## L12 AlCu3 (Pm-3m)
PBE+D3 results
mean atomic volume: 12.0 Å3/atom

## PbCd₂S₃ (No. 119)
PET-MAD-S 1.6 (machine-learned potential) results
mean atomic volume: 28.4 Å3/atom

## AgKBr₂ (No. 123)
DFT (PBE) results
mean atomic volume: 30.5 Å3/atom

## NaCl-type calcium sulfide, -1.6% (111) biaxial strain
PET-OMat-S (machine-learned potential) results
mean atomic volume: 22.9 Å3/atom
measured: unstrained CaS (Fm-3m): volume = 23.03 Å³/atom (diffraction)